formula & symmetry & case & method & remark & result & experimental value \\
\hline
fluorite cadmium fluoride & - & - & GGA-PBEsol & - & orientation-averaged phonon thermal conductivity at 300 K 3.686 W/mK; mean phonon thermal conductivity κph at 300 K, excluding phonon-isotope scattering 3.694 W/mK & thermal conductivity = 4.4 W/(m K) (300 K, steady-state longitudinal heat flow) \\
Sr2HfTe4 & Pbam & - & GGA-PBEsol & - & orientation-averaged phonon thermal conductivity at 300 K 1.042 W/mK; mean phonon thermal conductivity κph at 300 K, excluding phonon-isotope scattering 1.046 W/mK & - \\
ZnCdO2 & P-4m2, tetragonal & - & r²SCAN & doubtful: two programs disagree under PBEsol & orientation-averaged phonon thermal conductivity at 300 K 17.88 W/mK; phonon thermal conductivity perpendicular to the c-axis at 300 K 20.01 W/mK; phonon thermal conductivity along the c-axis at 300 K 13.61 W/mK; mean phonon thermal conductivity κph at 300 K, excluding phonon-isotope scattering 18.93 W/mK & - \\
delafossite silver aluminate & R-3m, rhombohedral & (0001) in-plane biaxial strain of +0.8% & PET-MAD-S 1.6+D3(BJ) (machine-learned potential) & - & orientation-averaged phonon thermal conductivity at 300 K 42.40 W/mK; phonon thermal conductivity perpendicular to the c-axis at 300 K 43.63 W/mK; phonon thermal conductivity along the c-axis at 300 K 39.92 W/mK; mean phonon thermal conductivity κph at 300 K, excluding phonon-isotope scattering 42.91 W/mK & - \\
TiGe3C4 & P3m1, trigonal & - & r²SCAN & doubtful & orientation-averaged phonon thermal conductivity at 300 K 118.8 W/mK; phonon thermal conductivity along the c-axis at 300 K 72.36 W/mK & - \\
chalcopyrite CuBSe2 & - & - & PET-OMat-S (machine-learned potential) & - & orientation-averaged phonon thermal conductivity at 300 K 5.010 W/mK; phonon thermal conductivity perpendicular to the c-axis at 300 K 4.782 W/mK; phonon thermal conductivity along the c-axis at 300 K 5.466 W/mK; mean phonon thermal conductivity κph at 300 K, excluding phonon-isotope scattering 5.180 W/mK & - \\
Ba2ZrGeO6 & Fm-3m, cubic & - & PET-OMat-S (machine-learned potential) & - & orientation-averaged phonon thermal conductivity at 300 K 7.526 W/mK; mean phonon thermal conductivity κph at 300 K, excluding phonon-isotope scattering 7.602 W/mK & - \\
HfSeS & P-3m1, trigonal & (2,2) superlattice & PET-OMAD-S+D3(BJ) (machine-learned potential) & - & orientation-averaged phonon thermal conductivity at 300 K 8.410 W/mK; phonon thermal conductivity perpendicular to the c-axis at 300 K 11.39 W/mK; phonon thermal conductivity along the c-axis at 300 K 2.455 W/mK; mean phonon thermal conductivity κph at 300 K, excluding phonon-isotope scattering 8.521 W/mK & - \\
GeSi3 & P3m1, trigonal & under an applied pressure of 2 GPa & PET-MAD-S 1.6 (machine-learned potential) & - & orientation-averaged phonon thermal conductivity at 300 K 87.83 W/mK; phonon thermal conductivity perpendicular to the c-axis at 300 K 97.44 W/mK; phonon thermal conductivity along the c-axis at 300 K 68.60 W/mK; mean phonon thermal conductivity κph at 300 K, excluding phonon-isotope scattering 99.67 W/mK & Si0.75Ge0.25 (alloy, amorphous): thermal conductivity = 0.76 W/(m K) (298 K, sputtered film, out-of-plane), thermal conductivity = 0.76 W/(m K) (298 K, cross-plane, sputtered film), thermal conductivity = 0.76 W/(m K) (film, differential 3-omega) \\
KLiMgSe2 & I-4m2, tetragonal & - & GGA-PBEsol & doubtful: two programs disagree under PBEsol & orientation-averaged phonon thermal conductivity at 300 K 1.403 W/mK; phonon thermal conductivity perpendicular to the c-axis at 300 K 1.744 W/mK; mean phonon thermal conductivity κph at 300 K, excluding phonon-isotope scattering 1.440 W/mK & - \\
Mg3ZnO4 & Pmmm, orthorhombic & - & r²SCAN & - & orientation-averaged phonon thermal conductivity at 300 K 20.86 W/mK; mean phonon thermal conductivity κph at 300 K, excluding phonon-isotope scattering 21.61 W/mK & - \\
BeZnS2 & P-4m2 & -1.5% uniaxial strain along [001] & PET-OMat-S (machine-learned potential) & - & orientation-averaged phonon thermal conductivity at 300 K 25.66 W/mK; phonon thermal conductivity perpendicular to the c-axis at 300 K 29.01 W/mK; phonon thermal conductivity along the c-axis at 300 K 18.98 W/mK; mean phonon thermal conductivity κph at 300 K, excluding phonon-isotope scattering 28.25 W/mK & - \\
GaAl2N3 & P3m1, trigonal & under an applied pressure of 4.5 GPa & PET-OMAD-S (machine-learned potential) & - & orientation-averaged phonon thermal conductivity at 300 K 145.2 W/mK; phonon thermal conductivity perpendicular to the c-axis at 300 K 171.3 W/mK; phonon thermal conductivity along the c-axis at 300 K 93.05 W/mK; mean phonon thermal conductivity κph at 300 K, excluding phonon-isotope scattering 153.5 W/mK & - \\
Ruddlesden-Popper Ba2SnO4 & I4/mmm & +4.5% uniaxial strain along [100] & PET-MAD-S 1.6 (machine-learned potential) & - & orientation-averaged phonon thermal conductivity at 300 K 4.596 W/mK; phonon thermal conductivity perpendicular to the c-axis at 300 K 4.846 W/mK; phonon thermal conductivity along the c-axis at 300 K 4.097 W/mK; mean phonon thermal conductivity κph at 300 K, excluding phonon-isotope scattering 4.616 W/mK & - \\
MgCl2 & P63mc & - & PET-OMAD-S+D3(BJ) (machine-learned potential) & - & orientation-averaged phonon thermal conductivity at 300 K 7.186 W/mK; phonon thermal conductivity perpendicular to the c-axis at 300 K 10.24 W/mK; phonon thermal conductivity along the c-axis at 300 K 1.076 W/mK; mean phonon thermal conductivity κph at 300 K, excluding phonon-isotope scattering 7.392 W/mK & - \\
B2 barium telluride & - & under an applied pressure of 6 GPa & r²SCAN & doubtful: two programs disagree under PBEsol & orientation-averaged phonon thermal conductivity at 300 K 5.480 W/mK; mean phonon thermal conductivity κph at 300 K, excluding phonon-isotope scattering 5.599 W/mK & - \\